Computed values

## hafnium titanium nitride (HfTi$_{5}$N$_{6}$) [C2/m, No. 12], (100) surface, t$_{film}$ = 4.5 Å
GGA-PBEsol results
mean distance to the nearest neighbour: 2.050 Å
distance between the film's outermost nuclei: 2.996 Å
shortest distance between two atoms: 1.991 Å

## lanthanum platinum aluminum silicide (La$_{2}$PtAlSi$_{2}$) [Imm2, No. 44]
GGA-PBE results
density of states within about 0.2 eV of the Fermi level: 0.641 states/eV per atom

## Ta-Mo compound TaMo$_{2}$ [Fmmm, No. 69], (100) surface, t$_{film}$ = 9.5 Å
r2SCAN+SOC results
remark: doubtful: it includes the strain energy of another functional's geometry
surface energy: 3.58 J/m²

## zinc germanium nitride(11$\bar{2}$0) surface [P3m1, No. 156], t$_{film}$ = 4.8 Å
GGA-PBE results
surface energy: 1.21 J/m²

## Ni-Cu-Al compound NiCu$_{4}$Al$_{5}$ [Cm, No. 8]
GGA-PBE results
formation energy: -0.32 eV per atom

## Ta$_{3}$Se$_{3}$S [Cm, No. 8]
GGA-PBE results
mean distance from S to its 4 nearest neighbours: 2.609 Å
mean distance from Se to its 4 nearest neighbours: 2.626 Å

## zirconium tin telluride (ZrSnTe$_{4}$) [C2/m, No. 12]
rVV10 results
density: 6.098 g/cm³
mean distance to the nearest neighbour: 2.977 Å
lattice constant a: 7.150 Å
lattice constant b: 4.113 Å
lattice constant c: 13.56 Å
β of the conventional cell: 100.4 °

## lithium barium strontium hydride (Li$_{2}$BaSrH$_{6}$) [P4/mmm, No. 123], O$_{H}$ center (site 3 of 3), dopant: O, 8.33%
GGA-PBEsol results
remark: doubtful
net spin moment of the cell: 0.466 μB
largest spin moment on one atom: 0.129 μB

## magnesium silicon nitride [P3m1, No. 156]
r²SCAN results
volume: 10.8 Å³ per atom

## ordered In$_{0.6}$Al$_{0.4}$P(100) surface [I$\bar{4}$m2, No. 119], t$_{film}$ = 6.1 Å
GGA-PBEsol results
ionization energy: 5.25 eV

## titanium molybdenum sulfide (TiMoS$_{4}$) [Pm, No. 6], free-standing 2D crystal, 2-layer
DFT-LDA results
density of states within about 0.2 eV of the Fermi level: 0.548 states/eV per atom

## monoclinic copper(II) fluoride [P2$_{1}$/c, No. 14]
GGA-PBEsol results
shortest distance between two atoms: 1.920 Å

## ordered Hf$_{0.25}$Zr$_{0.75}$N [Pmmm, No. 47]
GGA-PBE results
formation energy: -1.76 eV per atom

## InGaSe2 [P3m1], sheet, 2 layers
r2SCAN+D3(BJ) results
electron effective mass: 0.16 electron masses

## HfSnZr$_{2}$O$_{6}$S$_{2}$ [Fmm2, No. 42], Nb$_{Zr}$ center, 1 out of 4
GGA-PBE results
remark: doubtful: it includes the strain energy of another functional's geometry
substitution energy: 2.76 eV

## ordered In0.5Ga0.5AlO3 [#146]
PBE+D3 results
energy of mixing from GaAlO3 and InAlO3 in the R3c structure: 16.64 meV/atom

## indium aluminum sulfide (InAlS$_{3}$) [R32, No. 155]
DFT-LDA results
elastic Debye temperature: 380.1 K

## In5GaN6 [P3m1], neutral N vacancy (site 2 of 6), 36-atom cell, from the pure elements
GGA-PBE results
formation energy: 1.31 eV

## L10 MgIn
GGA-PBEsol results
density of states within about 0.2 eV of the Fermi level: 0.393 states/eV per atom
mean Fermi velocity: 12.95 10⁵ m/s

## Ta2O5 [Cmmm]
r²SCAN results
calculated smallest direct gap: 3.259 eV
experimental value: Ta2O5 (Amm2): band gap = 4.0 eV (powder, diffuse reflectance)

## BiSbSe$_{2}$Te [P2/m, No. 10]
SevenNet-0+D3(BJ) (machine-learned potential) results
shear modulus (Hill average): 14.21 GPa
Young's modulus (Hill average): 38.49 GPa
Poisson's ratio (Hill average): 0.355

## NbW4 [I4/mmm], (110) surface, 9.0 Å film
PET-OMAD-S (machine-learned potential) results
surface energy: 3.23 J/m²

## Li2ZrMoO6 [R-3], (11-20) surface, 7.6 Å film
DFT-LDA results
ionization energy: 7.03 eV

## Ti2CN [R-3m], O substituting for C, 25% O
GGA-PBE results
lattice constant a: 3.034 Å
lattice constant c: 14.82 Å
mean distance from the doped site to its 6 nearest neighbours: 2.201 Å
change in volume per atom: -0.334 %

## SnGe$_{4}$STe$_{4}$ [R3m, No. 160], Br$_{Te}$ center (site 2 of 4), dopant: Br, 25%
r2SCAN+rVV10 results
lattice constant a: 4.249 Å
lattice constant c: 50.13 Å
mean distance from the doped site to its 3 nearest neighbours: 2.989 Å
change in volume per atom: -2.462 %

## CsB$_{3}$H$_{3}$ [Fm$\bar{3}$m, No. 225]
GGA-PBEsol results
volume: 15.0 Å³ per atom
experimental value: volume = 15.62 Å³/atom (diffraction)

## SnGe$_{2}$O$_{6}$ [C2/c, No. 15]
HSE results
calculated band gap: 4.00 eV

## silicon carbide [I$\bar{4}$m2, No. 119], Sb$_{Si}$ center, 1-in-16 doping, with +0.5% equibiaxial strain parallel to (001)
SevenNet-0+D3(BJ) (machine-learned potential) results
substitution energy: 3.15 eV

## calcium palladium silicide (CaPd$_{2}$Si$_{2}$) [I4/mmm, No. 139]
GGA-PBEsol results
density of states within about 0.2 eV of the Fermi level: 0.514 states/eV per atom

## InGaSeTe [R3m, No. 160], free-standing 2D crystal, 2-layer
HSE06@PBE results
calculated smallest direct gap: 0.869 eV

## Ni-Pt compound NiPt [P$\bar{6}$m2, No. 187], (11$\bar{2}$0) surface, t$_{film}$ = 9.5 Å
vdW-DF-cx results
work function: 4.94 eV

## L10 PdAu
r²SCAN results
bulk modulus: 170 GPa